r2SCAN gives Cd1 Hg4 Se4 Te1 (Imm2, No. 44) a lowest Γ-point phonon frequency excluding acoustic modes (imaginary reported as negative) of 14.35 cm-1. r2SCAN gives Mg2Cd5Te7 (Imm2) an electron effective mass m* of 0.13 m_0. PBEsol predicts that WTiV2C4 (Pmm2) has an electronic density of states near the Fermi level (within about 0.2 eV) of 0.642 states/eV per atom, a shear modulus (VRH average) of 107.8 GPa, an E_VRH of 288.8 GPa, a VRH Poisson's ratio of 0.340, a longitudinal sound velocity v_l (polycrystalline) of 7.380 km/s and a v_t (polycrystal) of 3.635 km/s. HSE06 gives tetragonal perovskite PbTiO3 (+1.5% biaxial strain in the (110) plane) (remark: doubtful: it relaxed to a cell whose proportions differ from the given one's by over 8%) a volume of 13.8 Å³ per atom. When unstrained PbTiO3 (P4mm) is measured, the volume is 12.63 Å³/atom (diffraction). EAM (force field) gives Al3 Cu1 Ti2 (R-3m, No. 166) (remark: doubtful: it relaxed to a cell whose proportions differ from the given one's by over 8%) a bulk modulus B_0 of 68 GPa. PBE0 gives Li1 Os1 Si1 V1 (F-43m, No. 216) a computed minimum direct band gap of 2.267 eV. SCAN+rVV10 gives rhombohedral BiFeO3 (-3% biaxial strain in the (0001) plane) a largest local magnetic moment (spin contribution) of 3.939 Bohr magnetons, a strain energy E_s of 24.74 meV atom⁻¹ and an average in-plane stress (tensile positive) of -10.71 GPa. As measured, BiFeO3 (R3c) has an ordered moment of 3.9 μB (for Fe, give or take 0.2, including the spin that spreads onto neighbouring oxygen, at 5 K, by inelastic neutron scattering, on a single crystal). r2SCAN+rVV10+SOC gives F1 Ru1 S1 (P3m1, No. 156) a magnetic moment per atom of 0.28 Bohr magnetons per atom. r2SCAN gives Al2 As2 In1 N1 (Imm2, No. 44) (-2.25% biaxial strain in the (100) plane, other dimensions held) a computed minimum direct band gap of 0.779 eV. r2SCAN predicts that Cs3 H4 K1 O4 (P1, No. 1) has a total (electronic + ionic) dielectric constant of 10.9. r2SCAN predicts that Hf1 In1 Te2 (R-3m, No. 166) (on the lattice of HfInSe2) has an electronic density of states near the Fermi level (within about 0.2 eV) of 0.432 states/eV per atom, a mean Fermi velocity ⟨v_F⟩ of 7.058 10⁵ m/s, an orientationally averaged unscreened plasma frequency of 4.721 eV, a Drude ħω_p (ab-plane component) of 5.042 eV, a free-carrier plasma energy in the c direction of 4.001 eV and an orientation-averaged ρλ product of 16.68 10⁻¹⁶ Ω m². r2SCAN gives Al1 Mn2 Pb1 (I4mm, No. 107) an electronic density of states near the Fermi level (within about 0.2 eV) of 0.721 states/eV per atom and a mean Fermi velocity ⟨v_F⟩ of 1.956 10⁵ m/s. PBEsol predicts that F2 Fe1 O2 Sr2 (I4/mmm, No. 139) has a lowest Γ-point phonon frequency excluding acoustic modes (imaginary reported as negative) of 119.4 cm-1. r2SCAN+rVV10 gives P2 Ru2 Yb1 (I4/mmm, No. 139) an electronic density of states near the Fermi level (within about 0.2 eV) of 0.665 states/eV per atom. PBEsol gives Al2 V1 W3 (P4/mmm, No. 123) a lowest Γ-point phonon frequency excluding acoustic modes (imaginary reported as negative) of 102.2 cm-1. PBEsol gives Pd4AuIn (C2/m) (at 9 GPa) an electronic density of states near the Fermi level (within about 0.2 eV) of 0.459 states/eV per atom. r2SCAN predicts that ordered AgTe0.25S1.75 (P1, No. 1) (+3.6% biaxial strain in the (001) plane) has an a-axis lattice constant of 6.730 Å, a unit-cell edge length b of 6.835 Å, a c lattice constant of 7.796 Å, a density of 4.594 g cm⁻³, a mean nearest-neighbour distance of 2.321 Å and a min. Te–1NN distance of 2.354 Å. HSE06 gives Bi1 Li2 Rb4 Sb1 (Amm2, No. 38) (+1.5% uniaxial strain along [001]) a computed bandgap energy of 1.01 eV. LDA predicts that Te2 V3 (I4/mmm, No. 139) has an E_f of -0.22 eV atom⁻¹. rVV10 gives Hf1 Te2 (P6_3mc, No. 186) (at 4.5 GPa) an electronic density of states near the Fermi level (within about 0.2 eV) of 0.323 states/eV per atom. LDA gives Au1 Cs1 K1 Sb1 (P2_1/m, No. 11) a computed bandgap energy of 0.58 eV. r2SCAN predicts that Ag1 Au2 Sc1 Si2 (Amm2, No. 38) has an electronic density of states near the Fermi level (within about 0.4 eV) of 0.272 states/eV per atom and a highest Γ-point phonon frequency of the simulation cell of 341.1 cm-1. PET-OMat-S (machine-learned potential) predicts that Cd3 Mn1 Se4 (R3m, No. 160) (remark: not the ground state) has a shear modulus (VRH average) of 14.89 GPa, an E_VRH of 40.25 GPa, an elastic stiffness c11 of 70.06 GPa, an elastic stiffness c12 of 35.85 GPa, an elastic stiffness c13 of 30.41 GPa and an elastic stiffness c33 of 73.63 GPa. r2SCAN gives Al4 N2 P1 Sb1 (Pm, No. 6) (+0.5% uniaxial strain along [001]) (remark: doubtful) a resistivity ρ at 300 K of 109.7 micro-ohm cm. rSCAN gives Al2 Mo1 Ru3 (P4/mmm, No. 123) a computed bandgap energy of 0.00 eV. PBEsol predicts that Mg2 S4 Se1 Zn3 (I-4m2, No. 119) has a bulk modulus B_0 of 67 GPa. r2SCAN gives H1 Rb1 (P6_3/mmc, No. 194) (on the lattice of CsH) a mean nearest-neighbour distance of 3.162 Å and an average of the 6 shortest interatomic distances from the Rb site of 3.162 Å. r2SCAN predicts that C1 Ge2 Si1 (P-4m2, No. 115) (at 12 GPa) has an a-axis lattice constant of 3.461 Å, a c lattice constant of 5.018 Å, a density of 5.119 g cm⁻³, a mean nearest-neighbour distance of 2.085 Å, a min. Si–1NN distance of 2.262 Å and a maximum first-shell bond length around silicon of 2.262 Å. r2SCAN gives TiAlO3 (R-3) a volume of 9.5 Å³ per atom. SCAN predicts that Ta2Mo (Cmcm) has an electronic density of states near the Fermi level (within about 0.2 eV) of 0.786 states/eV per atom. LDA gives Au1 Sb1 Sr2 (I4/mmm, No. 139) a volume of 28.4 Å³ per atom. GAM predicts that Ag3 Hf1 K1 Se4 (P-43m, No. 215) has a lowest Γ-point phonon frequency excluding acoustic modes (imaginary reported as negative) of 32.29 cm-1, a mean high-frequency relative permittivity of 4.638, a static refractive index n(0) averaged over directions of 2.154 and a signed birefringence (n_ε − n_ω) of 0.000.